DFT results

According to rSCAN, monoclinic In4P3As [Cm] has a calculated lowest direct band-gap energy E_dir of 0.793 eV. At the optB88-vdW level, monoclinic AlGaAsP [Pm] shows a calculated lowest direct band-gap energy E_dir of 1.549 eV. According to PBE0@PBE, monoclinic Y3Na3Se5S [Cm] (under 4 GPa pressure) has a calculated lowest direct band-gap energy E_dir of 3.952 eV. At the GGA-PBE level, orthorhombic germanium monoselenide [Pnma] shows a calculated lowest direct band-gap energy E_dir of 0.910 eV. Measurements on GeSe (Pnma) find a smallest direct gap of 1.21 eV (orthorhombic layered, 300 K, photoreflectance). At the PW91 level, stishovite (SiO2) [P42/mnm] (at 12 GPa) shows a calculated lowest direct band-gap energy E_dir of 5.605 eV. Experiment gives SiO2 (P42/mnm) at ambient pressure an optical gap of 8.75 eV (single crystal, 290 K, optical absorption threshold). According to HSE06, a sheet of Ge2SSe has a calculated lowest direct band-gap energy E_dir of 1.951 eV. According to HSE06, BaCd2PAs [P4mm] has a calculated lowest direct band-gap energy E_dir of 1.122 eV. According to GGA-PBE, tetragonal PbCdO2 [P4mm] (under 3 GPa pressure) has a calculated lowest direct band-gap energy E_dir of 1.485 eV. At the GW (G0W0 from PBE) level, trigonal ZnHgS2 [P3m1] shows a calculated lowest direct band-gap energy E_dir of 1.089 eV. At the HSE06@PBE level, a sheet of Pb2SSe shows a calculated lowest direct band-gap energy E_dir of 1.766 eV. At the GGA-PBEsol level, rhombohedral AlInMgO4 [R3m] shows a calculated lowest direct band-gap energy E_dir of 2.784 eV. At the GW (G0W0 from PBE) level, alpha-gallium(III) nitride shows a calculated lowest direct band-gap energy E_dir of 2.742 eV. Experimentally, it has a band gap of 3.45 eV (298 K, direct). According to LDA, cubic lanthanum arsenide [F-43m] has a calculated lowest direct band-gap energy E_dir of 1.335 eV. According to r²SCAN, orthorhombic ZnMg3Te4 [Cmmm] (uniaxially strained by +3% along [001]) has a calculated lowest direct band-gap energy E_dir of 0.551 eV. According to mBJ, trigonal ZnMg2O3 [P-3m1] has a calculated lowest direct band-gap energy E_dir of 5.081 eV. According to HSEsol, alpha-zinc phosphide [P42/nmc] has a calculated lowest direct band-gap energy E_dir of 1.122 eV. In experiments on it, the band gap is 1.5 eV (tetragonal, direct). At the LDA level, orthorhombic SiGe3O8 [Immm] shows a calculated lowest direct band-gap energy E_dir of 2.077 eV. At the GGA-PBE level, elpasolite cesium lithium yttrium chloride (under 1.5 GPa pressure) shows a calculated lowest direct band-gap energy E_dir of 4.917 eV. In the lab, Cs2LiYCl6 (Fm-3m) at ambient pressure shows a band gap of 7.5 eV (estimate from optical spectroscopy). At the GGA-PBEsol level, tetragonal HZO [I41/a] (biaxial ε_∥ = +3%, (001) plane) shows a calculated lowest direct band-gap energy E_dir of 3.675 eV. According to GGA-PBEsol, cubic perovskite potassium tin iodide (fixed RbSnI3 cell) (remark: doubtful: the gap is so narrow that the bands may be crossed or inverted) has a calculated lowest direct band-gap energy E_dir of 0.126 eV. At the GGA-PBE level, tetragonal Sc2PbTe4 [I-4m2] (under 3 GPa pressure) shows a calculated lowest direct band-gap energy E_dir of 0.321 eV. According to PBE0+D4, tetragonal AlGa3As4 [P-4m2] (biaxial ε_∥ = +1%, (001) plane) has a calculated lowest direct band-gap energy E_dir of 2.020 eV. Measurements on Ga0.75Al0.25As (alloy, F-43m) find a band gap of 1.81 eV (film, 300 K, direct, reflectivity). According to B3LYP, rhombohedral InScSe2Te [R3m] has a calculated lowest direct band-gap energy E_dir of 1.823 eV. At the r2SCAN0 level, LiNbO3-type lithium tantalate (biaxial ε_∥ = +2.25%, (0001) plane) shows a calculated lowest direct band-gap energy E_dir of 6.289 eV. As measured, unstrained LiTaO3 (R3c) has a smallest direct gap of 4.9 eV (298 K).